When ZnPd3 [P63/mmc] is calculated with HSE06 (remark: doubtful: it includes the strain energy of another functional's geometry), the E_form is -0.4 eV per atom.
When ordered Cd0.75Mg0.25Se [R3m] is calculated with HSE06, the D_calc is 4.965 g/cm^3, the average nearest-neighbor distance ⟨d_NN⟩ is 2.627 Å, the unit-cell edge length a is 4.313 Å, the unit-cell edge length c is 42.20 Å and the mean separation ⟨d⟩ between selenium and its 4 closest neighbors is 2.640 Å.
We ran EAM (force field) on W3Au [Pm-3n] and found that its volume per atom is 17 Å3/atom.
We ran HSE06 on Ba2Ag4Zn2SiGe [Pmm2] (m/n superlattice, m = 1, n = 1) and found that its near-Fermi-level density of states (DOS, window half-width ≈ 0.4 eV) is 0.280 states/eV per atom.
When 3R-TaS2 is calculated with rVV10, the volume per atom is 20 Å3/atom. Measurements on TaS2 (Fmm2) find a volume of 35.06 Å³/atom (diffraction).
We ran r2SCAN+rVV10 on TiNi2Pt2 [P2/c] (2 + 2 superlattice) and found that its theoretical energy band gap is 0.0 eV.
We ran PBEsol on NbMoAs2 [C2] (3 + 3 superlattice) and found that its E_form is -0.5 eV per atom.
We ran LDA on HfSeTe [P-3m1] and found that its theoretical energy band gap is 0.0 eV.
When CuTlSe2 [I-42d] is calculated with LDA, the theoretical energy band gap is 0.0 eV.
We ran HSE06 on ordered Al0.5Ga0.5Te [P4/nmm] (m/n superlattice, m = 2, n = 2) (remark: doubtful: it includes the strain energy of another functional's geometry) and found that its E_form is -0.3 eV per atom.
When MgZnS2 [P3m1] (2 + 2 superlattice) is calculated with r²SCAN, the K_0 is 68 GPa.
When ordered RhAl0.5In0.5 [Fm-3m] (m/n superlattice, m = 1, n = 1) is calculated with LDA, the volume per atom is 14 Å3/atom.